Simulation summary

Formula	Space group	System	Functional	Remark	Computed smallest direct gap [eV]	experiment
HfSnO4	Cmmm, orthorhombic	-1% uniaxial deformation along [010]	PBEsol	-	2.316	-
ordered Sc0.75Al0.25N	Pm, monoclinic	-	HSE06	-	2.833	-
CSi2N4	P2_1/m, monoclinic	+2% uniaxial deformation along [010]	r2SCAN	-	2.468	-
ScPb2TaO6	Amm2, orthorhombic	+3.6% equibiaxial strain in (010), other strain components zero	PBEsol	-	3.013	-
MoW2O9	Cmmm, orthorhombic	-	HSEsol	-	1.978	-
A-type lanthanum oxide	-	pressure: 6 GPa	PBEsol	-	3.854	La2O3 (C-form, Ia-3): optical gap 5.6 eV (film, onset of strong absorption, UV absorption edge)
ordered In0.5Ga0.25Al0.25N	Cm, monoclinic	-0.75% uniaxial deformation along [100]	PBEsol	-	0.552	-
CaMg2Sb2	P-3m1, trigonal	-1.2% uniaxial deformation along [1-100]	PBE	-	1.461	-
W2SSeTe2	P3m1	-3% biaxial strain in the (0001) plane	HSE06@PBE	-	1.816	-
ordered In0.25Ga0.75Te0.375Se0.625	P3m1, trigonal	pressure: 2 GPa	PBE+D3(BJ)	-	0.344	-
TiGeO4	P2_1/c, monoclinic	-1.5% uniaxial deformation along [100]	rev-vdW-DF2	-	1.446	-
GaP	R-3m	-	WC	-	1.129	GaP (F-43m): smallest direct gap 2.74 eV
wurtzite zinc sulfide	P6_3mc, hexagonal	-	MS2	-	2.573	band gap 3.91 eV (2H, 2 K, gap at Gamma)
Ge3HfO8	P2/m	-	GW (G0W0 from PBE)	-	3.445	-
CdPbO2	-	2D form, biaxial in-plane strain ε = +2%	HSE03	-	3.824	-
LaYAl2O6	P4/mmm	at 7.5 GPa	HSE06@PBE	-	5.351	-
CaCd2As2	P-3m1	-	r2SCAN	-	0.759	-
Ge3N4	P31c	+2% biaxial strain in the (0001) plane	LDA	-	1.919	-
InGa2N3	Cm, monoclinic	-1% uniaxial deformation along [010]	PBEsol	-	0.610	-
ordered NaTa0.5Nb0.5O3	R3, rhombohedral	-	GLLB-SC	-	6.921	-
Pb2MgSe3	P-3m1, trigonal	-	LDA	-	0.365	-
delafossite-type copper tantalum nitride	-	under biaxial strain of +2.4% in the (0001) plane	PBEsol	-	0.936	-
titanium orthosilicate	P-6m2, hexagonal	-0.5% uniaxial deformation along [11-20]	B3LYP	-	5.740	-
bismuth sulfide	Pnma, orthorhombic	-1% uniaxial deformation along [010]	HSE06	-	1.895	Bi2S3 (Pnma): smallest direct gap 1.7 eV (electrodeposited film)
ordered Bi2Se1.5Te1.5	-	2D form	HSE06	-	1.755	-
periclase (magnesium oxide)	-	-	SCAN	-	5.691	band gap 7.7 eV (direct, optical)
cadmium metavanadate	C2/m, monoclinic	lattice fixed to that of ZnV2O6	LAK	-	2.899	-
alpha-boron	-	-	WC	-	1.683	B (amorphous): smallest direct gap 2.08 eV (298 K, onset of direct absorption, tentative assignment, 0.37 um film, optical absorption)
NbNO	I4_1md, tetragonal	+3% equibiaxial strain in (001), other strain components zero	HSE06@PBE	-	2.772	NbNO (P21/c): band gap 2.1 eV (film)
HfPtSe4	P2/m, monoclinic	-	LDA	doubtful: the gap is so narrow that the bands may be crossed or inverted	0.481	-
ordered Sn0.25Si0.5Ge0.25O2	C2, monoclinic	+2.4% uniaxial deformation along [010]	PBEsol	-	3.414	-
LaLuO3	P3m1	+1% biaxial strain in the (0001) plane	HSE06@PBE	-	6.245	unstrained LaLuO3 (perovskite, Pnma): optical gap 5.6 eV